Simulation summary

AlCTaTi in R3m, rhombohedral
functional: RPBE
computed band gap: 0.00 eV

O2SnZn in P4mm, tetragonal, at 6 gigapascals
functional: r²SCAN+rVV10
volume: 14.3 Å³ per atom

ordered ZnSe0.5Te0.5 in P3m1, trigonal
functional: PBEsol+U
computed band gap: 0.80 eV
observed: ZnSe0.5Te0.5 (alloy, F-43m): band gap 2.3 eV

Al2Ru in I4/mmm, tetragonal, [100] axis strained uniaxially by +1%
functional: PBEsol
volume: 13.8 Å³ per atom

TaNb5Mo6Al4 in C2, -2.4% biaxial strain in the (001) plane
functional: r2SCAN
density of states within about 0.4 eV of the Fermi level: 0.779 states/eV per atom
energy relative to the unstrained cell: 27.23 meV/atom
mean in-plane stress, positive in tension: -11.33 GPa

Ga2Y in P6/mmm, hexagonal, ε = +3% along [0001], all other strain components zero
functional: LAK
computed band gap: 0.00 eV
observed: unstrained Ga2Y (C32, P6/mmm): band gap 0 eV (a metal, no gap)

Co4Fe3Ni5 in Pmmm, orthorhombic
functional: LDA
density of states within about 0.4 eV of the Fermi level: 0.970 states/eV per atom
spin polarisation near the Fermi level: -47.49 %
largest spin moment on one atom: 2.669 μB

MgO in Fm-3m, +3% biaxial strain in the (111) plane, other dimensions held
functional: PBE
computed band gap: 4.05 eV
observed: unstrained MgO (magnesia, Fm-3m): band gap 7.8 eV

BeLu2P2S in P-6m2, hexagonal
functional: HSE06
computed smallest direct gap: 2.195 eV

RbAgIn2Br8 in P-1, at 2 GPa
functional: HSE06@PBE
computed band gap: 2.05 eV

As4Si2Sr3 in C2/c, monoclinic
functional: LDA
mean electron effective mass: 0.41 electron masses

F3O4PSn3 in R3, rhombohedral, biaxial ε∥ = +1%, (0001) plane
functional: LDA
remark: doubtful
mean electron effective mass: 0.91 electron masses

ordered Sn0.5Si0.5O2 in C2, monoclinic, (100) in-plane biaxial strain of +3%, no out-of-plane cell relaxation
functional: HSE06@PBE
computed band gap: 4.53 eV

PbSnAs2 in R3m
functional: r²SCAN+rVV10
computed smallest direct gap: 0.681 eV

CrVCl6 in R3
functional: rev-vdW-DF2
net magnetic moment: 0.12 μB per atom

HfSeTe in P3m1, trigonal, [1-100] axis strained uniaxially by -3%
functional: PBE+D3(BJ)
mean transverse strain: 0.578 %

RhGe in Pm-3m
functional: LDA
density of states within about 0.2 eV of the Fermi level: 1.097 states/eV per atom
mean Fermi velocity: 3.653 10⁵ m/s

CrHf4NbN6 in P-3m1
functional: r²SCAN+rVV10
net magnetic moment: 0.16 μB per atom

titanium orthosilicate in Cmmm, orthorhombic
functional: r2SCAN
remark: doubtful: it includes the strain energy of another functional's geometry
formation energy: -2.98 eV per atom

Ag3Ge2Zn3 in Pmm2, orthorhombic
functional: r²SCAN+SOC
density of states within about 0.2 eV of the Fermi level: 0.300 states/eV per atom

As3Ga2In4P3 in Cm, monoclinic
functional: r²SCAN+D3(BJ)
hole mass (harmonic mean over directions): 0.120 m_e

C4N4Nb7Ta in C2, monoclinic
functional: r²SCAN+rVV10
computed band gap: 0.00 eV

CoMnP in Pnma, orthorhombic, biaxial ε∥ = -1.5%, (100) plane
functional: PBEsol
net magnetic moment: 0.96 μB per atom
observed: unstrained CoMnP (Pnma): saturation moment per atom 1 μB (approximate)

β-gallia, biaxial ε∥ = -1%, (100) plane
functional: PBEsol
volume: 10.5 Å³ per atom
observed: unstrained Ga2O3 (C2/m): volume 10.44 Å³/atom (273 K, diffraction)

BiEu3P in P-6m2, hexagonal
functional: PET-OMat-S (machine-learned potential)
elastic constant C44: 9.05 GPa

wüstite (ferrous oxide)
functional: r2SCAN
density of states within about 0.2 eV of the Fermi level: 0.601 states/eV per atom
spin polarisation near the Fermi level: -99.92 %
largest spin moment on one atom: 3.678 μB
observed: ordered moment 4.03 μB (for Fe, for the composition Fe₀.₉₉O, at 8 K, by neutron diffraction, on a powder)

ordered Sn0.25Ge0.75Te in C2/m, monoclinic, [100] axis strained uniaxially by -2.4%
functional: MACE-MPA-0 (machine-learned potential)
volume: 28.2 Å³ per atom

HgZn7S6Te2 in P3m1
functional: Stillinger-Weber (force field)
volume: 22.8 Å³ per atom

ordered Mg0.5Zn0.5O in R-3m, rhombohedral
functional: PET-OMat-S (machine-learned potential)
bulk modulus: 153 GPa

rock-salt scandium mononitride, biaxial ε∥ = -1.5%, (001) plane
functional: PET-OMat-S (machine-learned potential)
volume: 11.3 Å³ per atom
observed: unstrained ScN (Fm-3m): volume 10.94 Å³/atom (diffraction)

Ge2O6SiZr in P4/mmm, tetragonal, in the unit cell of Ge2ZrTiO6
functional: PBEsol
remark: doubtful
hole mass (harmonic mean over directions): 1.583 m_e

SnSi4Ge5 in I-4, +0.5% uniaxial strain along [001]
functional: GLLB-SC
hole mass (harmonic mean over directions): 0.142 m_e